Calculated properties

## Sn4GeTe4Se in R3m, no. 160
r2SCAN+rVV10 results
cell volume per atom: 30 Å^3/atom

## LiGdO2 in P21/c
r2SCAN meta-GGA results
cell volume per atom: 11 Å^3/atom

## AcRb3Br6 in P2_1/c, no. 14
r2SCAN+rVV10 results
cell volume per atom: 41 Å^3/atom

## In2CuCa in Cmcm, no. 63
DFT (PBE) results
cell volume per atom: 23 Å^3/atom
measured: volume 22.09 Å³/atom (diffraction)

## Pb2ZnTeO6 in R-3
r2SCANh results
cell volume per atom: 13 Å^3/atom

## Ga2PO4F3 in R3, no. 146
r2SCAN meta-GGA results
cell volume per atom: 14 Å^3/atom

## Hf2BSe in P6_3/mmc, no. 194
r2SCAN meta-GGA results
cell volume per atom: 17 Å^3/atom

## Y3SiBi2 in Cmcm, no. 63
r2SCAN meta-GGA results
cell volume per atom: 28 Å^3/atom

## VMnN2 in C2/m, no. 12
r2SCAN meta-GGA results
cell volume per atom: 9 Å^3/atom

## Be4NiFe2Si2 in Fddd, no. 70
r2SCAN meta-GGA results
cell volume per atom: 9 Å^3/atom

## BeMgTe2 in Pna2_1, no. 33
r2SCAN+rVV10 results
cell volume per atom: 27 Å^3/atom

## K2Ti2O5 in Fdd2
r2SCAN+U results
cell volume per atom: 19 Å^3/atom

## VBO3 in C2/c, no. 15
DFT (PBE) results
cell volume per atom: 8 Å^3/atom
measured: VBO3 (R-3c): volume 8.64 Å³/atom (diffraction)

## Cr2MnLi2F10 in P4_2nm, no. 102
r2SCAN+U results
cell volume per atom: 11 Å^3/atom

## TlK4Cs2P3 in P1, no. 1
r2SCAN+rVV10 results
cell volume per atom: 35 Å^3/atom

## Bi2FeCrO6 in R3
r2SCAN+rVV10 results
cell volume per atom: 12 Å^3/atom

## Cd2Mn2RbP3 in R3m, no. 160
r2SCAN+rVV10 results
cell volume per atom: 23 Å^3/atom

## HgK2Br4 in P2_1/m, no. 11
r2SCAN+rVV10 results
cell volume per atom: 34 Å^3/atom

## ZnMg4Se5 in I-4, no. 82
r2SCANh results
cell volume per atom: 25 Å^3/atom

## Zr4SiP in I422, no. 97
r2SCAN meta-GGA results
cell volume per atom: 19 Å^3/atom

## AsI3 in R-3
r2SCAN+rVV10 results
cell volume per atom: 38 Å^3/atom
measured: volume 40.19 Å³/atom (diffraction)

## GaZnNiMn3 in P3m1, no. 156
DFT (PBE) results
cell volume per atom: 13 Å^3/atom

## CaSiH6 in C2/c, no. 15
DFT (PBE) results
cell volume per atom: 9 Å^3/atom

## Fe2Na7O2Cl9 in Immm, no. 71
r2SCAN+U+rVV10 results
cell volume per atom: 20 Å^3/atom